DFT results

higher manganese silicide Mn15Si26 was studied in PBE, where its net magnetization equals 0.01 Bohr magnetons per atom. monoclinic CeMoO4Cl (Pc) was studied in r2SCANh (remark: in its own antiferromagnetic order), where its net magnetization equals 0.00 Bohr magnetons per atom. CsYHgSe3 (Cmcm) was studied in revTPSS, where its average volume per atom equals 31.6 Å^3/atom. When it is measured, the volume is 30.65 Å³/atom (153 K, diffraction). Within AM05, sphalerite-type copper(I) fluoride is found to have an average volume per atom of 13.8 Å^3/atom.